crystal	symmetry	case	measured	functional	remark	result
TbSBr	Pmmn, No. 59	-	-	rVV10	not the ground state	volume 29.5 Å³ per atom
CaLaAgCu	F-43m	-	-	PET-OMat-S (machine-learned potential)	-	volume 25.1 Å³ per atom
lead germanide PbGe9	I-4m2, No. 119	-	-	HISS	-	volume 23.9 Å³ per atom
BeMgGeSiAs4	I-4, No. 82	at the lattice parameters of MnBeGeSiAs4	-	DFT-r2SCAN	-	mean distance to the nearest neighbour 2.346 Å; mean distance from the Mg site to its 4 nearest neighbours 2.528 Å
argutite (germanium dioxide)	-	-	volume = 9.26 Å³/atom (diffraction)	DFT (LDA)	-	volume 9.4 Å³ per atom
CsScS2	C2/c	-	-	DFT-r2SCAN	-	mean distance from the Sc site to its 4 nearest neighbours 2.444 Å
RuNi2Al3	P4/mmm	-	-	MS1	-	volume 12.3 Å³ per atom
rhombohedral potassium niobate	-	shear strain of +1.5% between the [11-20] and [1-100] directions	unstrained KNbO3 (R3m): highest zone-centre phonon = 600 cm⁻¹ (A1(TO) frequency)	DFT-r2SCAN	without LO-TO splitting	top optical phonon 592 cm⁻¹
AgCuC2	C2/m	on the lattice of AgCuO2	-	DFT (LDA)	-	density of states within about 0.2 eV of the Fermi level 0.260 states/eV per atom; mean Fermi velocity 3.829 10⁵ m/s
sodium hydrogen selenide	C2, No. 5	-	-	HSEsol	-	theoretical smallest direct gap 3.611 eV
InRbF2Cl2	P4/mmm, No. 123	-	-	DFT-PBEsol	-	bulk modulus 41 GPa
CaZn4Te5	I-4m2	-	-	TASK	-	theoretical smallest direct gap 2.576 eV
ZnMg5S2Te4	P3m1, No. 156	under biaxial strain of +2.4% in the (0001) plane, other dimensions fixed	-	DFT-HSE06	-	mean distance to the nearest neighbour 2.624 Å; shortest distance from S to its first shell of neighbours 2.361 Å; longest distance from S to its first shell of neighbours 2.639 Å
Au2AgGa	I4/mmm	on the lattice of Pt2AgGa	-	r2SCAN-L	-	density of states within about 0.2 eV of the Fermi level 0.308 states/eV per atom
Al2NP	P3m1, No. 156	under biaxial strain of +1% in the (0001) plane, other dimensions fixed	-	DFT-r2SCAN	-	energy relative to the unstrained cell 2.420 meV/atom; mean in-plane stress, positive in tension 2.668 GPa
BaCaBiTaO6	R3	-	-	SOGGA11-X	-	theoretical band gap 6.05 eV